Computed values

According to DD-PBE0, C6Cl2N2S4 (space group P2_1/c) (+1.2% biaxial strain in the (001) plane) has a calculated Eg (direct) of 2.149 eV. According to DFT-r2SCAN, CuPN2 (space group I-42d) has an average electron effective mass of 0.41 m_0. At the DFT-r2SCAN level, Ge3Si4C3 (space group R3m) shows a lattice parameter a of 3.434 Å, a c lattice constant of 44.02 Å, a crystallographic density Dx of 4.058 g/cm3, an average nearest-neighbor distance of 1.991 Å, a smallest first-neighbour distance of silicon of 1.879 Å and a maximum first-shell Si–neighbour separation r_max of 2.394 Å. At the PET-MAD-S 1.6 (machine-learned potential) level, ZrTa5B6 (space group C2/m) (-1% biaxial strain in the (001) plane) shows an energy relative to the unstrained structure of 3.668 meV per atom and a mean in-plane stress σ∥ (positive = tensile) of -4.824 GPa. At the DFT-PBEsol level, FeSi (space group F-43m) shows an electronic density of states near the Fermi level (within about 0.2 eV) of 1.554 states/eV per atom, an avg. Fermi velocity vF of 1.983 10⁵ m/s, a spin polarization P close to the Fermi level of -67.90 %, a maximum site-projected spin moment of 1.074 μ_B and a ΔE relative to P213 of 1394 meV per atom. According to r2SCAN+D3(BJ), YBrClI (space group P-1) (-1% uniaxial strain along [010]) has a lattice parameter a of 7.942 Å, a lattice constant b of 7.877 Å, a c lattice constant of 7.976 Å, a crystallographic density Dx of 4.509 g/cm3, an average nearest-neighbor distance of 2.844 Å and a smallest first-neighbour distance of chlorine of 2.694 Å. At the M06-SX level, Ba3Mg4Zn2Sb6 (space group P31m) (-2.4% uniaxial strain along [11-20], other dimensions held) shows a calculated Eg (direct) of 1.330 eV. According to MACE-MPA-0 (machine-learned potential), Al5B2P2As5 (space group R3m) has an elastic tensor component C44 of 33.62 GPa, a Poisson's ratio (Hill) of 0.319, a Vickers hardness (empirical model) of 5.264 GPa, a longitudinal sound velocity vl (polycrystalline) of 6.093 km s⁻¹, a vt (polycrystal) of 3.143 km s⁻¹ and a θD^el of 386.4 K. At the DFT-PBEsol level, TiMo7 (space group P4/mmm) shows a calculated band gap of 0.00 eV. At the DFT-HSE06 level, Ba2SnTe3 (space group P-3m1) shows a compression modulus of 32 GPa. According to DFT-r2SCAN, PdNi3B2 (space group Fmm2) (-1% uniaxial strain along [100]) has an electronic density of states near the Fermi level (within about 0.2 eV) of 0.562 states/eV per atom, an energy relative to the unstrained structure of 0.810 meV per atom and a uniaxial stress σ (positive in tension) of -2.511 GPa. At the DFT-PBEsol level, hexagonal U3O8 shows a maximum site-projected spin moment of 0.565 μ_B and a ΔE relative to Cmmm of -3.01 meV per atom. At the DFT-PBEsol level, UAs (space group P63/mmc) shows an average volume per atom of 29.0 Å³/atom. Experimentally, UAs (Fm-3m) has a volume of 23.96 Å³/atom (diffraction). At the DFT (LDA) level, Nb2Ru (space group I4/mmm) shows a lowest optical-branch frequency at the BZ center (negative for an imaginary mode) of 147.1 cm⁻¹, a power reflection coefficient at 589 nm of 63.05 %, an optical constant n at 589 nm of 4.470, an optical extinction coefficient at a wavelength of 589 nm of 4.297, an optical constant n at 193 nm of 1.044 and an optical extinction coefficient at a wavelength of 193 nm of 3.017. According to DFT-r2SCAN, Ga5Al3Sb8 (space group Amm2) has a mh* (harmonic average over directions) of 0.115 m_0. At the TASK level, W3MoO12 (space group I4mm) (-2.4% uniaxial strain along [100]) shows an optical transition energy (median) of 5.713 eV. According to CHGNet 0.3.0 (machine-learned potential), WO3 (space group P-42_1m) (+3% shear strain between [110] and [001]) has an energy relative to the unstrained structure of 1.929 meV per atom and a shear stress σs of 1.389 GPa. At the r2SCAN+rVV10 level, MnN2Se2 (space group P-3m1) shows an average volume per atom of 21.4 Å³/atom. At the DFT-HSE06 level, NpAs2 (space group P4/nmm) shows a net magnetic moment μ of 1.04 μB/atom. At the DFT-PBEsol level, Ti4CrN4 (space group I4/m) shows an average volume per atom of 9.8 Å³/atom. At the PET-OMat-S (machine-learned potential) level, InAsS2 (space group C2/m) shows an E_f of -0.33 eV per atom. According to DFT-r2SCAN, MgFeIr (space group Imma) (spins up-down-up-down) (remark: doubtful) has an energy relative to the FM-initialized state of -50.21 meV per Fe atom. At the rev-vdW-DF2 level, HfZrTaSe6 (space group R3) shows an average volume per atom of 23.7 Å³/atom. At the DFT-PBEsol level, Co2NiRuAl4 (space group Pmm2) shows a calculated band gap of 0.00 eV.